{"compound": "SrClBr", "space_group": "No. 166", "method": "DD-RSH-CAM", "calculated direct band gap [eV]": 7.872}
{"compound": "Ga₂AlN₂As", "space_group": "No. 156", "method": "vdW-DF-cx", "calculated E_g [eV]": 0.00}
{"compound": "ZnTe (zinc telluride)", "space_group": "No. 186", "method": "r2SCAN", "lowest zone-centre optic mode frequency (negative when imaginary) [cm-1]": 26.97, "one-third of the trace of the high-frequency dielectric tensor": 7.782, "zero-frequency electronic refractive index (directional average)": 2.790, "expt.": "ZnTe (cubic, F-43m): electronic permittivity 7.3 (300 K); ZnTe (cubic, point group -43m, F-43m): refractive index 3.06 (single crystal, at 589 nm)"}
{"compound": "ZrMo2O8", "space_group": "C2/m", "method": "r2SCAN+D3(BJ)", "remark": "doubtful: two programs disagree under rVV10", "length of lattice vector c [Å]": 5.494}
{"compound": "Ta₃AlC₂", "space_group": "No. 194", "system": "+1.5% uniaxial strain along [1-100]", "method": "r2SCAN+SOC", "N(E) within ~0.4 eV of E_F [states/eV per atom]": 0.188, "strain energy E_s [meV atom⁻¹]": 3.666, "uniaxial stress σ (positive in tension) [GPa]": 5.824}
{"compound": "Mg₂CdZn₂O₅", "space_group": "No. 160", "method": "r2SCAN", "lowest zone-centre optic mode frequency (negative when imaginary) [cm-1]": 45.37}
{"compound": "TaSiP", "space_group": "No. 129", "method": "MACE-MPA-0 (machine-learned potential)", "remark": "without LO-TO splitting", "top zone-centre optical mode [cm-1]": 308}
{"compound": "TiZn₂", "space_group": "No. 189", "system": "on the lattice of ScZn2", "method": "HSE06", "remark": "doubtful: the average over energy may be far from the value at the Fermi level itself, and can even change the other way", "N(E) within ~0.2 eV of E_F [states/eV per atom]": 0.215}
{"compound": "RuWO₄", "space_group": "No. 109", "method": "r2SCAN", "mean atomic volume [Å³/atom]": 10.9}
{"compound": "Ga₂Al₃P₄As", "space_group": "No. 44", "method": "GFN1-xTB (tight binding)", "Debye temperature derived from elastic moduli [K]": 397.6}
{"compound": "InGa₃P₂As₂", "space_group": "No. 156", "system": "at 2 GPa", "method": "PET-OMAD-S (machine-learned potential)", "remark": "without LO-TO splitting", "top zone-centre optical mode [cm-1]": 368}
{"compound": "Al3PAs2", "space_group": "I-4m2", "method": "SG4", "mean atomic volume [Å³/atom]": 21.9}
{"compound": "Fr₄Na₄Te₃Se", "space_group": "No. 107", "method": "PBEsol", "one-third of the trace of the high-frequency dielectric tensor": 4.760, "zero-frequency electronic refractive index (directional average)": 2.182, "refractive index difference n_e − n_o": -0.020}
{"compound": "Ti₂MoSn", "space_group": "No. 63", "method": "HSE06", "heat of formation [eV/atom]": -0.40}
{"compound": "Ga5N3Sb2", "space_group": "R3m", "method": "HLE17", "N(E) within ~0.2 eV of E_F [states/eV per atom]": 0.230}
{"compound": "Mg₃Pt₂Au", "space_group": "No. 123", "system": "+0.75% biaxial strain in the (110) plane", "method": "PET-OMAD-S (machine-learned potential)", "mean atomic volume [Å³/atom]": 16.1}
{"compound": "TaTe4", "space_group": "P4/mcc", "method": "optPBE-vdW", "mean atomic volume [Å³/atom]": 30.9, "expt.": "TaTe4 (P4cc): volume 28.89 Å³/atom (diffraction)"}
{"compound": "ZrV₂TaN₄", "space_group": "No. 10", "method": "PBEsol", "polycrystalline shear modulus in the Voigt-Reuss-Hill approximation [GPa]": 156.1, "Hill-averaged Young's modulus [GPa]": 396.6, "ν_H": 0.270, "longitudinal sound velocity v_l (polycrystalline) [km/s]": 7.388, "polycrystalline transverse sound velocity [km/s]": 4.145, "Debye temperature derived from elastic moduli [K]": 641.2}
{"compound": "MgCu₂S₂", "space_group": "No. 166", "method": "PET-OMAD-S (machine-learned potential)", "mean atomic volume [Å³/atom]": 15.5}
{"compound": "BeS (beryllium monosulfide)", "space_group": "No. 136", "method": "HSE06+BSE", "refractive index at 589 nm including excitonic effects": 2.423}
{"compound": "rock-salt lead monoselenide", "system": "-1.2% uniaxial strain along [111]", "method": "rSCAN", "mean atomic volume [Å³/atom]": 29.3, "expt.": "unstrained PbSe (Fm-3m): volume 28.45 Å³/atom (120 K, diffraction)"}
{"compound": "RbSnP", "space_group": "No. 156", "method": "PET-OMat-S (machine-learned potential)", "heat of formation [eV/atom]": -0.33}
{"compound": "Cs₂KPdCl₅F", "space_group": "No. 8", "system": "on the lattice of Rb2KPdCl5F", "method": "r2SCAN", "remark": "doubtful: the average over energy may be far from the value at the Fermi level itself, and can even change the other way", "N(E) within ~0.2 eV of E_F [states/eV per atom]": 0.516}
{"compound": "Pt₄AlGa₃Ge₄", "space_group": "No. 215", "system": "+1% uniaxial strain along [001]", "method": "PBEsol", "mean atomic volume [Å³/atom]": 17.5}
{"compound": "LaCuO₃", "space_group": "No. 167", "system": "+2.4% uniaxial strain along [0001], other dimensions held", "method": "PBEsol+DMFT", "calculated E_g [eV]": 0.00}
{"compound": "Au₃NbSe₄", "space_group": "No. 215", "method": "TASK", "CBM effective mass [m_0]": 0.24}
{"compound": "Li₂TiCl₆", "space_group": "No. 148", "method": "SevenNet-l3i5+D3(BJ) (machine-learned potential)", "remark": "without LO-TO splitting", "top zone-centre optical mode [cm-1]": 377}
{"compound": "ζ′-Au₅Sn", "system": "at 10 GPa", "method": "PET-OMAD-S (machine-learned potential)", "lowest zone-centre optic mode frequency (negative when imaginary) [cm-1]": 47.45}
{"compound": "HfTiTe₆", "space_group": "No. 6", "method": "rVV10", "N(E) within ~0.4 eV of E_F [states/eV per atom]": 0.366, "polycrystalline shear modulus in the Voigt-Reuss-Hill approximation [GPa]": 15.27, "Hill-averaged Young's modulus [GPa]": 40.00, "max. Γ phonon freq. (computed cell) [cm-1]": 234.3, "E_mix (ref. HfTe₃ and TiTe₃, both P21/m) [meV atom⁻¹]": 4.351, "ν_H": 0.309}
{"compound": "wolframite-type scandium orthotantalate", "method": "HSE06", "remark": "without LO-TO splitting", "top zone-centre optical mode [cm-1]": 841}
{"compound": "Sc₃GeSe₂", "space_group": "No. 71", "system": "+3% uniaxial strain along [100]", "method": "r2SCAN", "maximum distance from Se to its first-shell neighbors [Å]": 2.839, "mean transverse strain ε_trans [%]": -0.714}
{"compound": "Mg₂CdZnO₄", "space_group": "No. 115", "method": "HSE06", "calculated E_g [eV]": 2.91}